DFT results

HISS gives an orthorhombic ScVSb(001) slab (space group Pnma, no. 62) (d$_{slab}$ = 12.6 Å) a computed band gap of 0.00 eV.
DFT (PBEsol) predicts that an orthorhombic Hf$_2$Zr$_2$CN(100) slab (space group Cmmm, no. 65) (d$_{slab}$ = 3.8 Å) has a computed band gap of 0.00 eV.
HISS predicts that monoclinic USbAsO$_6$ (space group Cm, no. 8) has a computed band gap of 3.60 eV.
OFR2 predicts that orthorhombic TaPtSi (space group Pnma, no. 62) has a computed band gap of 0.00 eV.
HSEsol predicts that HfZr2Au2NiAl3 (space group Amm2) has a computed band gap of 0.00 eV.
hybrid DFT (HSE06) gives a trigonal Pt$_2$NiCu$_9$(0001) slab (space group P$\bar{3}$m1, no. 164) (d$_{slab}$ = 12.5 Å) a computed band gap of 0.00 eV.
HISS predicts that a film, in (10$\bar{1}$0) orientation, of Hf$_3$RhPd$_2$Al$_3$ (film thickness ~12 Å, plane indexed on the ordered lattice, Li replacing the outermost Pd atoms) has a computed band gap of 0.00 eV.
hybrid DFT (HSE06) predicts that a film, in (100) orientation, of ZrMnPt$_2$ (thickness of about 8 Å, with substitution of the outermost Mn by Fe) has a computed band gap of 0.00 eV.
hybrid DFT (HSE06) gives cubic ZrMnZn$_4$ (space group F$\bar{4}$3m, no. 216) a computed band gap of 0.00 eV.
hybrid DFT (HSE06) gives a tetragonal SrCaNb$_2$O$_6$(100) slab (space group I$\bar{4}$2m, no. 121) (d$_{slab}$ = 11.2 Å) a computed band gap of 0.00 eV.
DFT (r2SCAN) predicts that tetragonal CrCo$_5$Ga$_4$ (space group P4/mmm, no. 123) has a computed band gap of 0.00 eV.
HSE12 gives BaSO4 (space group Pnma) a computed band gap of 8.60 eV.
hybrid DFT (HSE06) predicts that GaIn2N3 (space group Cc) has a computed band gap of 1.11 eV.
HSE06+D3 predicts that monoclinic TeO$_3$ (space group C2/m, no. 12) has a computed band gap of 4.11 eV. In experiments on TeO3 (VF3-type rhombohedral (phase I, beta-TeO3), R-3c), the band gap is 3.25 eV (powder).
PBEsol+DMFT predicts that tetragonal Ta$_5$TiIn$_2$ (space group I4/mmm, no. 139) has a computed band gap of 0.00 eV.
DFT (r2SCAN) gives Hf2ScRu4In (space group P2/m) a computed band gap of 0.00 eV.